DFT results

At the r2SCAN level, Ga2La3Si2 [No. 12] shows a mean atomic volume of 25 A^3/atom. At the r2SCAN level, Ag2Ge4HfNb [No. 99] shows a mean atomic volume of 17 A^3/atom. At the r2SCAN level, InO4ScZn [No. 74] shows a mean atomic volume of 12 A^3/atom. According to r2SCAN, CaCu8In3 [No. 160] has a mean atomic volume of 15 A^3/atom. At the r2SCAN level, BaMgAg2Au4 [R-3m] shows a mean atomic volume of 22 A^3/atom. According to r2SCAN, Rb2PO3F [Pnma] has a mean atomic volume of 18 A^3/atom. As measured, it has a volume of 17.91 Å³/atom (130 K, diffraction). At the r²SCAN+rVV10 level, BrH6KN2 [No. 15] shows a mean atomic volume of 12 A^3/atom. According to r2SCAN, Al3CuNi2Zr3 [No. 189] has a mean atomic volume of 16 A^3/atom. According to r2SCAN, CaPd5Zr4 [No. 123] has a mean atomic volume of 20 A^3/atom. At the r2SCAN level, CaMg11Rh [No. 12] shows a mean atomic volume of 22 A^3/atom. At the r2SCAN level, Ru5Rh4 [I4/mmm] shows a mean atomic volume of 14 A^3/atom. According to r2SCAN, As2CePt2Sr [No. 164] has a mean atomic volume of 23 A^3/atom. At the r2SCAN level, Sr4Mg3Ag2 [C2/m] shows a mean atomic volume of 34 A^3/atom. According to r2SCAN, AgAu2F8 [No. 5] has a mean atomic volume of 15 A^3/atom. Measurements on AgAu2F8 (P21/c) find a volume of 14.38 Å³/atom (diffraction). At the r²SCAN+U level, Br2Cl4K2Np [No. 139] shows a mean atomic volume of 32 A^3/atom. According to r²SCAN+U, MnO12P4 [No. 4] has a mean atomic volume of 14 A^3/atom. At the r2SCAN level, Ag2O7Pt2 [No. 227] shows a mean atomic volume of 12 A^3/atom. According to r²SCAN+rVV10, BiS3Sc [No. 11] has a mean atomic volume of 25 A^3/atom. At the r²SCAN+rVV10 level, BiIn2 [No. 139] shows a mean atomic volume of 28 A^3/atom. According to r²SCAN+rVV10, Cs10Po4S [I4/m] has a mean atomic volume of 57 A^3/atom. At the r²SCAN+rVV10 level, InTe6Zr3 [No. 11] shows a mean atomic volume of 30 A^3/atom. According to r2SCAN, iridium diboride [No. 59] has a mean atomic volume of 10 A^3/atom. At the r²SCAN+U level, Ba2O5Ti2 [No. 123] shows a mean atomic volume of 14 A^3/atom. According to r²SCAN+rVV10, La5ZnTe4 [I4/m] has a mean atomic volume of 33 A^3/atom. At the r2SCAN level, CeHgO8V2 [No. 119] shows a mean atomic volume of 14 A^3/atom. At the r²SCAN+U level, CuO7P2Ra [No. 2] shows a mean atomic volume of 14 A^3/atom. According to r2SCAN, La2Ni4Sb3P [P-4m2] has a mean atomic volume of 19 A^3/atom. According to r2SCAN, As3GaSe4Y8 [No. 166] has a mean atomic volume of 25 A^3/atom. According to r2SCAN, Ca2CuGe6 [No. 38] has a mean atomic volume of 20 A^3/atom. At the r2SCAN level, Au14InMn [No. 38] shows a mean atomic volume of 18 A^3/atom. According to r²SCAN+rVV10, Ga2HgSSe3 [No. 1] has a mean atomic volume of 25 A^3/atom. According to r²SCAN+rVV10, MgIrBr6 [C2/m] has a mean atomic volume of 28 A^3/atom.